Simulation summary

Task: estimate the PBE+D3 result for Ag$_2$S in P2$_1$/m (remark: doubtful: it relaxed to a cell whose proportions differ from the given one's by over 8%).
Answer: ΔE relative to Cmcm 0.51 meV per atom

Q: What does rev-vdW-DF2 give for 1T-TiSe$_2$ ((0001) in-plane biaxial strain of +2%, no out-of-plane cell relaxation) (remark: without LO-TO splitting)?
A: The highest-frequency Γ mode without LO–TO splitting is 282 cm⁻¹.

Task: estimate the PW91 result for ordered In$_{0.25}$Ga$_{0.5}$Al$_{0.25}$As in P-4m2.
Answer: V/N 25.0 A^3/atom

Task: estimate the r2SCAN result for γ-TiCu in P4/nmm.
Answer: V/N 14.1 A^3/atom
Measurements on TiCu (P4/nmm) find a volume of 14.22 Å³/atom (diffraction).

Task: estimate the LDA result for ZrMoS$_4$ in P-6m2 (under biaxial strain of -1.6% in the (0001) plane) (remark: without LO-TO splitting).
Answer: highest-frequency Γ mode without LO–TO splitting 441 cm⁻¹

Task: estimate the MACE-MPA-0 (machine-learned potential) result for Al2CS in R3m (-1.2% biaxial strain in the (0001) plane).
Answer: E$_{strained}$ − E$_{unstrained}$ 4.338 meV per atom and mean biaxial stress (tension positive) -3.796 GPa

Q: What does r2SCAN give for InGaPBi in R3m?
A: The V/N is 28.6 A^3/atom.

Task: estimate the PBE result for HfZrSiO6 in P3m1.
Answer: mass per unit volume 7.188 g/cc, mean nearest-neighbor separation 2.001 Å, length of lattice vector a 3.585 Å, lattice parameter c 8.172 Å and average nearest-neighbor distance at the 8-coordinate Si site 2.036 Å